First-principles data

V2Al3 (space group No. 12), Ge replacing Al (Ge_Al) (14-fold site), doped with 16.7% germanium by PBEsol (remark: doubtful: the average over energy may be far from the value at the Fermi level itself, and can even change the other way) => DOS within ~0.4 eV of E_F 0.514 states/eV per atom
MgNiSi (space group No. 129) by LDA => DOS within ~0.4 eV of E_F 0.503 states/eV per atom
Na5NpO6 (space group C2/m), neutral Na vacancy (site 2 of 3), 36-atom cell by PBEsol => calculated widest band gap in the vicinity of the Fermi level 1.225 eV, calculated ε(lowest unoccupied) − ε(highest occupied) 0.000 eV
Sr4Sb2O (space group No. 107) by PBEsol => E_f -1.6 eV atom⁻¹
Rh2Au3Zn4 (space group P-3m1), (10-10) surface, 11.1 Å film by r2SCAN => surface energy per unit area 1.5 J/m2
TlNiGaF6 (space group No. 149) by r2SCAN => total magnetic moment per atom 0.2 μ_B/atom
RuCuZn2 (space group No. 123) by r2SCAN => length of lattice vector a 3.966 angstrom, unit-cell parameter c 3.295 angstrom
ScHfSn (space group P4/nmm), (100) surface, 6.3 Å film by r2SCAN+SOC (remark: doubtful: it includes the strain energy of another functional's geometry) => surface energy per unit area 1.7 J/m2
Ga3NPSb (space group Cm), (010) surface, 3.7 Å film by HISS => electron affinity χ 3.4 eV
MgBi4O8 (space group No. 1), As replacing Bi (As_Bi) (site 3 of 4), 1 in every 8 substituted by HSE06 => calculated ε(lowest unoccupied) − ε(highest occupied) 2.085 eV
Ba2V2O7 (space group C2/m) by PBEsol => calculated bandgap energy 3.3 eV; vs expt.: Ba2V2O7 (P-1): band gap = 3.09 eV (powder, UV-visible absorption edge)
Y3IrAg2 (space group P-3m1), (10-10) surface, 17.1 Å film by vdW-DF3-opt2 => work function 3.6 eV